Computed values

[mBEEF] C15 Co2Zr in Fd-3m, #227: E_f = -0.24 eV/atom [expt.: formation enthalpy = -107 kJ/mol (298 K, direct synthesis calorimetry)]
[DFT-PBEsol] ZnCd2S2Se in Cmc2_1, #36: cell volume per atom = 23.9 Å3/atom